DFT results

CuC2N3 (Cmcm) by vdW-DF3-opt1 (remark: doubtful: it relaxed to a cell whose proportions differ from the given one's by over 8%) => volume 12.7 Å³ per atom
CuI (P-3m1) by rVV10 => volume 26.9 Å³ per atom [expt.: CuI (F-43m): volume 27.74 Å³/atom (diffraction)]
BaPdO3 (Pm-3m, #221) by LAK => volume 13.9 Å³ per atom
Pd6Ge2Si (P-6, #174) by DFT-HSE06 => volume 14.7 Å³ per atom